Mg4Rh3Ni (R-3m, no. 166) | PET-OMat-S (machine-learned potential) | lowest zone-center optical phonon frequency (negative if imaginary) 95.82 cm-1
Mg3ZnTi2O8 (R-3m, no. 166) | DFT (PBEsol) | lowest zone-center optical phonon frequency (negative if imaginary) 137.8 cm-1 | average high-frequency dielectric constant 4.144 | mean long-wavelength refractive index 2.036 | birefringence n_∥ − n_⊥ relative to the optic axis -0.072
Ag2CuAuGa8 (I4/mmm, no. 139) | HSE06 hybrid DFT | formation enthalpy -0.05 eV per atom
RbMgAs3O6 (R3, no. 146) | r2SCAN-L | direction-averaged hole mass m_h (harmonic mean) 2.226 m₀
Rb2LiScF6 (Fm-3m, no. 225) | HSE06 hybrid DFT | calculated E_g 9.35 eV
rhombohedral boron nitride, under biaxial strain of +0.75% in the (0001) plane | HSE06 hybrid DFT | calculated E_g 5.35 eV [experimental value: unstrained BN (3-layer polytype, R3m): optical gap = 5.95 eV (8 K, micro-photoluminescence)]
SrAg5 (F-43m), at 2 GPa | WC | calculated E_g 0.00 eV
PbMn2O6 (P-31m, no. 162) | DFT (PBEsol) (remark: not the ground state) | v_t (polycrystal) 3.176 km/s | θ_D^el 473.8 K
GaAlPSb (P3m1) | DFT (PBEsol) | formation enthalpy -0.25 eV per atom
Li3MoSe3F3 (R3, no. 146) | PBEsol+DMFT | long-time d-shell moment in the paramagnet (maximum over sites) 0.152 μB | highest instantaneous on-site magnetic moment of the d electrons 1.773 μB | mass enhancement factor 1.087
Fr2K3Cl5 (C2/m) | HSE06 hybrid DFT | mean first-shell distance ⟨R⟩ for the K site 3.139 angstrom
Ti2WNi (P4/mmm, no. 123) | RPA@r2SCAN | formation enthalpy -0.15 eV per atom
Ba2ZrSnO6 (Fm-3m) | r2SCAN+D3(BJ)-ATM | calculated lowest direct band-gap energy E_dir 4.913 eV [experimental value: BaZr0.5Sn0.5O3 (alloy, Pm-3m): band gap = 4.2 eV (UV-vis diffuse reflectance at room temperature)]
V6IrCo (Pm-3, no. 200) | HISS | calculated E_g 0.00 eV
Pt9Al2In (P-3m1, no. 164) | PET-OMat-S (machine-learned potential) (remark: without LO-TO splitting) | top zone-centre optical mode 226 cm-1
magnesium metavanadate (C2/m, no. 12), under biaxial strain of -0.8% in the (001) plane | r2SCAN meta-GGA (remark: doubtful: this method may have relaxed the cell to another structure than the given one) | a 9.677 angstrom | lattice constant b 3.416 angstrom | c lattice constant 7.063 angstrom | density 3.187 g/cc | mean NN distance 1.731 angstrom | shortest bond length from O to its first coordination sphere 1.624 angstrom [experimental value: MgV2O6 (monoclinic brannerite-type, C2/m): a = 9.296, b = 3.5, c = 6.741 Å (powder XRD, on the paper's own axes)]